compound; space group; system; theory; remark; result; experiment
vanadium niobium phosphide VNbP₂; Pmc2₁, No. 26; -; optB88-vdW; -; density of states within about 0.2 eV of the Fermi level 0.529 states/eV per atom; -
ordered SrHgP₀.₅As₀.₅; P6̄m2, No. 187; -; HSE12+SOC; -; calculated band gap 0.00 eV; -
titanium ruthenium iron germanide TiRuFeGe; F4̄3m, No. 216; +1.5% axial strain in the [001] direction; revTPSS; -; volume 12.8 Å³/atom; -
RbZnGaBr6; P312; -; vdW-DF3-opt2; -; lowest optical phonon at the zone centre (negative if imaginary) 44.45 cm⁻¹; -
monoclinic Ba₂BiTaO₆; -; uniaxial ε_[001] = +2%, ε_⊥ = 0; HSE06; -; calculated band gap 3.49 eV; Ba2BiTaO6 (R-3): band gap = 3.2 eV (film, 40 nm, optical absorption)
barium silver silicide BaAg₂Si₂; I4/mmm, No. 139; -; LDA; without LO-TO splitting; highest zone-center phonon frequency 359 cm-1; -
Mg₂AuRh intermetallic; P4/mmm, No. 123; -; HSE06; doubtful; mean Fermi velocity 7.778 10⁵ m/s; -
MgTiCuZn intermetallic; F4̄3m, No. 216; -; HSE06; -; volume 15.3 Å³/atom; -
AuCu2SbS4; I-42m; +2% uniaxial strain along [001]; r²SCAN; -; mean transverse strain -0.812 %; -
CoV intermetallic; Pm3̄m, No. 221; -; TPSS; -; net magnetic moment 0.96 μB/atom; -
ordered ZnS₀.₇₅Se₀.₂₅; R3m, No. 160; -; LDA; -; calculated smallest direct gap 1.633 eV; -
HfIrCuIn intermetallic; F4̄3m, No. 216; -; rMS-RPBEl; -; formation energy -0.44 eV/atom; -
CuAuAgIn intermetallic; P4₂/mmc, No. 131; -; SevenNet-0 (machine-learned potential); -; bulk modulus 104 GPa; -
Cs2SnI3Br; I4mm; -; HSE06; doubtful: it includes the strain energy of another functional's geometry; formation energy -1.33 eV/atom; -
In₂S (indium(I) sulfide); R3̄m, No. 166; -; r²SCAN; -; volume 25.3 Å³/atom; -
HfNi₄Cu intermetallic; F4̄3m, No. 216; lattice fixed to that of TaNi₄Cu; WC; -; density of states within about 0.2 eV of the Fermi level 0.609 states/eV per atom; -
PbTa₂O₆ (lead metatantalate); P4/mmm, No. 123; -; PBEsol; -; formation energy -2.59 eV/atom; -
ordered Cd₀.₂Hg₀.₈Se₀.₆Te₀.₄; Imm2, No. 44; +0.8% equibiaxial strain in (001); SOGGA; -; volume 30.8 Å³/atom; -
ordered Mg₀.₄Zn₀.₆S₀.₂Se₀.₈; R3m, No. 160; -1.6% equibiaxial strain in (101̄0); PBE0; -; "calculated smallest direct gap 3.313 eV; energy relative to the unstrained cell 3.895 meV/atom; mean in-plane stress, positive in tension -1.659 GPa"; -
strontium iron lead oxide Sr₃Fe₂PbO₉; P3̄m1, No. 164; -; r²SCAN+rVV10; -; "density of states within about 0.4 eV of the Fermi level 0.089 states/eV per atom; spin polarisation near the Fermi level 86.87 %; largest spin moment on one atom 3.333 μB"; -
AuBSe₂; I4̄2d, No. 122; -; r²SCAN; -; mean electron effective mass 0.10 m_e; -
CaMg₂NSb; P4/mmm, No. 123; -; LDA; -; volume 17.7 Å³/atom; -
antiperovskite Sr₃NSb; -; -3% (001) biaxial strain, out-of-plane dimension fixed; HSE12s; -; calculated band gap 0.73 eV; unstrained Sr3NSb (Pm-3m): band gap = 1.15 eV (powder, diffuse reflectance)
InGa3P3Sb; P3m1; -; r²SCAN+rVV10; -; formation energy -0.32 eV/atom; -
TaMn₃Ge₂C₂; P3m1, No. 156; -; HSE06; doubtful; volume 13.3 Å³/atom; -
BaGeTe₂; R3̄m, No. 166; -; r²SCAN; -; "density 5.499 g/cm³; mean distance to the nearest neighbour 3.195 Å; lattice constant a 4.598 Å; lattice constant c 23.01 Å; mean distance from the Ba site to its 6 nearest neighbours 3.463 Å"; -
Ba₃OSe₂; P3̄m1, No. 164; lattice fixed to that of Ba₃OS₂; HSE06; -; calculated smallest direct gap 2.851 eV; -
ZnCN2; R-3m; -; PBEsol; -; volume 10.5 Å³/atom; ZnCN2 (I-42d): volume = 13.16 Å³/atom (293 K, diffraction)
AcScTeO6; P312; -1% uniaxial strain along [0001]; MACE-MPA-0+D3(BJ) (machine-learned potential); -; lowest optical phonon at the zone centre (negative if imaginary) 89.09 cm⁻¹; -
AgIn₂ intermetallic; Fm3̄m, No. 225; -; PBEsol; -; volume 23.5 Å³/atom; AgIn2 (I4/mcm): volume = 22.17 Å³/atom (diffraction)
Ti₃Ru₄Ta intermetallic; Pmmm, No. 47; -; MACE-MPA-0 (machine-learned potential); -; formation energy -0.66 eV/atom; -
ScPt₂Al₃ intermetallic; P6/mmm, No. 191; -; r²SCAN+SOC; -; volume 16.5 Å³/atom; -